{"formula": "MnCoPtNi", "sg": "Pmmm, no. 47", "xc": "PET-OMat-S (machine-learned potential)", "Voigt–Reuss–Hill shear modulus [GPa]": 96.56, "VRH-averaged elastic modulus E [GPa]": 227.9, "Hill-averaged Poisson ratio": 0.180, "longitudinal sound velocity vl (polycrystalline) [km s⁻¹]": 4.505, "shear sound speed (polycrystalline) [km s⁻¹]": 2.814, "Debye temperature from elastic constants [K]": 397.5}
{"formula": "PbAl2ZrO6", "sg": "I-42m", "case": "at 5 GPa", "xc": "r²SCAN", "calculated energy gap [eV]": 2.13}
{"formula": "ordered AgPS1.5Te1.5", "sg": "Cm, no. 8", "xc": "PBEsol", "calculated energy gap [eV]": 0.15}
{"formula": "GaAl2P2Sb", "sg": "Imm2, no. 44", "case": "using the GaAl2P2As cell parameters", "xc": "PET-OMat-S (machine-learned potential)", "bulk modulus [GPa]": 94}
{"formula": "ordered Mg0.5Zn0.5O", "sg": "P3m1, no. 156", "case": "-3% uniaxial deformation along [0001], cell otherwise fixed", "experiment": "Mg0.5Zn0.5O (alloy): band gap 4.5 eV (film)", "xc": "PBEsol", "calculated energy gap [eV]": 1.78}
{"formula": "ordered Mg0.5Zn0.5SiN2", "sg": "P2_1, no. 4", "case": "-1.5% strain applied along the [001] axis", "xc": "PBE", "ΔE vs. the undeformed cell [meV/atom]": 1.956, "uniaxial stress σ (positive in tension) [GPa]": -3.844}
{"formula": "MoFe2Al", "sg": "Fm-3m, no. 225", "xc": "PBE", "remark": "not the ground state", "C12 [GPa]": 210.9, "C44 [GPa]": 116.4, "maximum local spin moment [μ_B]": 0.477, "Hill-averaged Poisson ratio": 0.378}
{"formula": "K2NaGaAs2", "sg": "Ibam, no. 72", "case": "biaxially strained by -3% in the (001) plane", "xc": "PET-OMat-S (machine-learned potential)", "ΔE vs. the undeformed cell [meV/atom]": 7.346, "mean biaxial stress (tension positive) [GPa]": -1.502}
{"formula": "Sb2Se3", "sg": "Pnma, no. 62", "experiment": "volume 26.92 Å³/atom (diffraction)", "xc": "SevenNet-l3i5+D3(BJ) (machine-learned potential)", "atomic volume [Å^3/atom]": 26.4}
{"formula": "Li4NbCo3O8", "sg": "R-3m, no. 166", "xc": "r²SCAN", "net magnetization [μ_B/atom]": 0.62}
{"formula": "ReRu3", "sg": "P6_3/mmc, no. 194", "case": "+2.25% biaxial strain parallel to (10-10), zero out-of-plane strain", "xc": "PBE", "D(E) averaged from about 0.2 eV below to about 0.2 eV above EF [states/eV per atom]": 0.738}
{"formula": "cubic LaMnO3", "case": "at a pressure of 9 GPa", "xc": "LDA", "net magnetization [μ_B/atom]": 0.64}
{"formula": "VAsCl", "sg": "P3m1, no. 156", "xc": "r²SCAN", "D(E) averaged from about 0.2 eV below to about 0.2 eV above EF [states/eV per atom]": 0.479, "degree of spin polarisation around EF [%]": -1.92, "maximum local spin moment [μ_B]": 1.014}
{"formula": "InAl2P2As", "sg": "P3m1, no. 156", "xc": "optB88-vdW", "formation energy per atom [eV per atom]": -0.50}
{"formula": "Pd", "sg": "Fm-3m", "experiment": "C44 72 GPa (fcc, 300 K)", "xc": "r²SCAN", "C44 [GPa]": 60.01}
{"formula": "Co2Pd", "sg": "P-3m1, no. 164", "case": "-1.5% strain applied along the [0001] axis", "xc": "MEAM (force field)", "ΔE vs. the undeformed cell [meV/atom]": 2.689, "uniaxial stress σ (positive in tension) [GPa]": -4.578}
{"formula": "GaAlNP", "sg": "P3m1, no. 156", "case": "at a pressure of 6 GPa", "xc": "PBEsol", "lowest optical phonon frequency at Γ (imaginary shown as negative) [cm^-1]": 54.36}
{"formula": "ordered Sn0.5Ge0.5SSe", "case": "nanosheet", "xc": "PW91", "remark": "doubtful", "conduction band minimum below the vacuum level [eV]": 5.38}
{"formula": "Hg7SeSTe5", "sg": "Cm, no. 8", "case": "biaxially strained by +1.5% in the (001) plane", "xc": "LDA", "longest Te bond length in the first coordination shell [Å]": 2.823, "εzz (z normal to the (001) plane) [%]": -1.389}
{"formula": "ordered Hf0.5Ti0.5O2", "sg": "P-4m2, no. 115", "xc": "PBEsol", "lowest optical phonon frequency at Γ (imaginary shown as negative) [cm^-1]": -140.6}
{"formula": "CsCl", "sg": "Pm-3m, no. 221", "case": "biaxially strained by -3% in the (110) plane", "xc": "LDA", "ΔE vs. the undeformed cell [meV/atom]": 10.42, "mean biaxial stress (tension positive) [GPa]": -1.849}
{"formula": "8H-ZnS", "experiment": "a = 3.82, c = 24.96 Å (8H); ZnS (wurtzite, P63mc): density 4.102 g/cm³", "xc": "PBEsol", "unit cell dimension a [Å]": 3.788, "cell length c [Å]": 24.77, "D_calc [g/cc]": 4.205, "⟨dNN⟩ [Å]": 2.320}
{"formula": "Ag2CuSn", "sg": "Pmn2_1, no. 31", "case": "biaxially strained by -1.2% in the (001) plane", "xc": "PET-MAD-S 1.6 (machine-learned potential)", "atomic volume [Å^3/atom]": 17.1}
{"formula": "RuCo3Si8", "sg": "Cmmm, no. 65", "xc": "PBE", "D(E) averaged from about 0.4 eV below to about 0.4 eV above EF [states/eV per atom]": 0.428}
{"formula": "Na2NiF6", "sg": "Fm-3m", "xc": "CHGNet 0.3.0 (machine-learned potential)", "bulk modulus [GPa]": 37}
{"formula": "Si3P4", "sg": "Fd-3m, no. 227", "xc": "PBEsol", "atomic volume [Å^3/atom]": 16.9}
{"formula": "MoS2", "case": "nanosheet, uniaxial ε = -1% along the shortest lattice translation", "xc": "HSE06", "ionization potential [eV]": 6.32}
{"formula": "Ag2Cu2Al", "sg": "Immm, no. 71", "case": "biaxially strained by +1.2% in the (100) plane", "xc": "EAM (force field)", "ΔE vs. the undeformed cell [meV/atom]": 2.436, "mean biaxial stress (tension positive) [GPa]": 2.124}
{"formula": "NaNbSe2", "sg": "P63/mmc", "xc": "revPBE", "calculated minimum vertical band gap [eV]": 1.193}
{"formula": "CoCu", "sg": "P-6m2, no. 187", "xc": "PBE", "D_calc [g/cc]": 8.858, "⟨dNN⟩ [Å]": 2.494, "unit cell dimension a [Å]": 2.494, "cell length c [Å]": 4.264, "average distance from the Cu site to its 12 nearest neighbors [Å]": 2.533}
{"formula": "MgSiO3", "sg": "R32", "case": "+1.2% uniaxial strain along [1-100]", "xc": "rigid-ion Morse (force field)", "ΔE vs. the undeformed cell [meV/atom]": 0.927, "uniaxial stress σ (positive in tension) [GPa]": 2.683}
{"formula": "ordered NaCl0.8Br0.2", "sg": "I4/mmm, no. 139", "case": "using the Ag5Cl4Br cell parameters", "xc": "PBEsol", "⟨dNN⟩ [Å]": 2.701, "average distance from the Na site to its 6 nearest neighbors [Å]": 2.749}